At the r²SCAN level, Hf$_2$CP [P$\bar{3}$m1] (remark: without LO-TO splitting) shows a maximum zone-center phonon frequency (no LO-TO splitting) of 533 1/cm.
According to revPBE, the Ni-Cu-Al compound NiCuAl$_2$ [P4/mmm] (remark: without LO-TO splitting) has a maximum zone-center phonon frequency (no LO-TO splitting) of 346 1/cm.
At the PET-OMAD-S (machine-learned potential) level, Heusler ZrCu$_2$In (remark: without LO-TO splitting) shows a maximum zone-center phonon frequency (no LO-TO splitting) of 191 1/cm.
According to PBEsol, germanium disulphide-II (remark: without LO-TO splitting) has a maximum zone-center phonon frequency (no LO-TO splitting) of 396 1/cm.
According to PBEsol, TiTaVC2 [R3m] (remark: without LO-TO splitting) has a maximum zone-center phonon frequency (no LO-TO splitting) of 684 1/cm.
At the SevenNet-0 (machine-learned potential) level, the Mo-Ta-W compound MoTaW$_2$ [P4mm] (remark: without LO-TO splitting) shows a maximum zone-center phonon frequency (no LO-TO splitting) of 160 1/cm.
According to PET-OMat-S (machine-learned potential), hexagonal close-packed lutecium (remark: without LO-TO splitting) has a maximum zone-center phonon frequency (no LO-TO splitting) of 114 1/cm.
According to PBEsol, ordered Mo$_{0.5}$W$_{0.5}$N [P$\bar{6}$m2] (remark: without LO-TO splitting) has a maximum zone-center phonon frequency (no LO-TO splitting) of 516 1/cm.
According to PET-OMAD-S (machine-learned potential), ordered Mg$_{0.5}$Zn$_{0.5}$O [R$\bar{3}$m] (-0.8% uniaxial strain parallel to [1$\bar{1}$00]) (remark: without LO-TO splitting) has a maximum zone-center phonon frequency (no LO-TO splitting) of 537 1/cm.
At the PBEsol level, rock-salt SnTe [Fm-3m] (remark: doubtful; without LO-TO splitting) shows a maximum zone-center phonon frequency (no LO-TO splitting) of 27 1/cm. Experimentally, it has a zone-centre TO phonon of 3.2 meV (rock salt, 4 K).
At the PET-OMAD-S (machine-learned potential) level, galena (lead sulphide) (at a pressure of 1 GPa) (remark: without LO-TO splitting) shows a maximum zone-center phonon frequency (no LO-TO splitting) of 84 1/cm. When PbS (Fm-3m) at ambient pressure is measured, the highest zone-centre phonon is 65.04 cm⁻¹ (300 K, zone-centre TO phonon).
At the PBEsol level, barium magnesium antimonide (BaMg$_2$Sb$_2$) [P$\bar{3}$m1] (remark: without LO-TO splitting) shows a maximum zone-center phonon frequency (no LO-TO splitting) of 237 1/cm.
According to PET-OMAD-S (machine-learned potential), B2 LuAu (remark: without LO-TO splitting) has a maximum zone-center phonon frequency (no LO-TO splitting) of 80 1/cm.
According to PBEsol, the Cu-Rh-Pt compound Cu$_2$RhPt [P4mm] (remark: without LO-TO splitting) has a maximum zone-center phonon frequency (no LO-TO splitting) of 250 1/cm.
According to r²SCAN, beta-silver monoiodide [P6$_3$mc] (at a pressure of 2 GPa) (remark: without LO-TO splitting) has a maximum zone-center phonon frequency (no LO-TO splitting) of 132 1/cm. As measured, AgI (P63mc) has a highest zone-centre phonon of 112 cm⁻¹ (nanostructure, Raman scattering).
At the PET-OMAD-S (machine-learned potential) level, GaAlPSb [P3m1] (remark: without LO-TO splitting) shows a maximum zone-center phonon frequency (no LO-TO splitting) of 380 1/cm.
According to PET-OMAD-S (machine-learned potential), beryllium [P6$_3$/mmc] (at a pressure of 6 GPa) (remark: without LO-TO splitting) has a maximum zone-center phonon frequency (no LO-TO splitting) of 746 1/cm.
At the PBEsol level, titanium ruthenium platinum silicide (TiRuPtSi$_2$) [I$\bar{4}$m2] (lattice parameters set to ZrRuPtSi$_2$ values) (remark: without LO-TO splitting) shows a maximum zone-center phonon frequency (no LO-TO splitting) of 548 1/cm.
According to PBEsol, antifluorite Rb2S [Fm-3m] (-1.2% biaxial strain in the (110) plane) (remark: without LO-TO splitting) has a maximum zone-center phonon frequency (no LO-TO splitting) of 156 1/cm.
According to PBEsol, the Ba-Mg-Bi compound BaMg$_2$Bi$_2$ [P$\bar{3}$m1] (remark: without LO-TO splitting) has a maximum zone-center phonon frequency (no LO-TO splitting) of 225 1/cm.
At the r²SCAN level, the Pt-Cu compound Pt$_2$Cu$_3$ [P$\bar{3}$m1] (remark: without LO-TO splitting) shows a maximum zone-center phonon frequency (no LO-TO splitting) of 253 1/cm.
At the PBEsol level, vacancy-ordered double perovskite Rb$_2$WCl$_6$ (remark: without LO-TO splitting) shows a maximum zone-center phonon frequency (no LO-TO splitting) of 349 1/cm. In the lab, it shows a highest zone-centre phonon of 348 cm⁻¹ (powder, Raman).
At the PBEsol level, the Ti-Mo-Pt compound TiMo$_2$Pt [P4$_2$/mmc] (remark: without LO-TO splitting) shows a maximum zone-center phonon frequency (no LO-TO splitting) of 346 1/cm.
According to MACE-MPA-0 (machine-learned potential), CsCl-type TiRu ((001) in-plane biaxial strain of +0.5%) (remark: without LO-TO splitting) has a maximum zone-center phonon frequency (no LO-TO splitting) of 206 1/cm.
According to PBEsol, CuAu-ordered In$_{0.5}$Ga$_{0.5}$Sb (remark: without LO-TO splitting) has a maximum zone-center phonon frequency (no LO-TO splitting) of 202 1/cm.
At the PBEsol level, cadmium thiogallate (CdGa$_2$S$_4$) (at a pressure of 1.5 GPa) (remark: without LO-TO splitting) shows a maximum zone-center phonon frequency (no LO-TO splitting) of 372 1/cm. Experiment gives CdGa2S4 (I-4) at ambient pressure a highest zone-centre phonon of 363 cm⁻¹ (single crystal, room-temperature Raman).
At the PBEsol level, Heusler TiPd$_2$Al (remark: without LO-TO splitting) shows a maximum zone-center phonon frequency (no LO-TO splitting) of 273 1/cm.
According to r²SCAN, titanium tungsten nitride (TiWN$_2$) [P$\bar{6}$m2] (lattice parameters set to HfWN$_2$ values) (remark: without LO-TO splitting) has a maximum zone-center phonon frequency (no LO-TO splitting) of 565 1/cm.
According to PET-OMat-S (machine-learned potential), Na3As-type trilithium phosphide ((0001) in-plane biaxial strain of -2%) (remark: without LO-TO splitting) has a maximum zone-center phonon frequency (no LO-TO splitting) of 503 1/cm.
At the PBE level, the Y-Ag compound YAg$_2$ [I4/mmm] (lattice parameters set to ScAg$_2$ values) (remark: without LO-TO splitting) shows a maximum zone-center phonon frequency (no LO-TO splitting) of 204 1/cm.
According to PBEsol, TiAgAl [I4mm] (remark: without LO-TO splitting) has a maximum zone-center phonon frequency (no LO-TO splitting) of 308 1/cm.
At the PET-MAD-S 1.6 (machine-learned potential) level, the Ti-Ta-Nb compound TiTaNb$_2$ [Fm$\bar{3}$m] (remark: without LO-TO splitting) shows a maximum zone-center phonon frequency (no LO-TO splitting) of 212 1/cm.